cuprite Cu2O, +1% [001] uniaxial strain
functional: rigid-ion Morse (force field)
atomic volume: 13 Å^3/atom
observed: unstrained Cu2O (Pn-3m): volume 12.96 Å³/atom (diffraction)

tetragonal InGaAs2 (P-4m2), lattice parameters set to InGaP2 values
functional: HSE03
theoretical band gap E_g: 1.3 eV
observed: Ga0.5In0.5As (alloy, F-43m): band gap 0.72 eV (polycrystal, 300 K, direct, n = 5e16 to 2.5e18 cm-3, photoconductivity)

Fe2ZrSi2 (I4/mmm)
functional: PET-OMAD-S (machine-learned potential)
atomic volume: 13 Å^3/atom

pyrite FeS2
functional: PET-OMAD-S (machine-learned potential)
atomic volume: 13 Å^3/atom
observed: volume 13.24 Å³/atom (diffraction)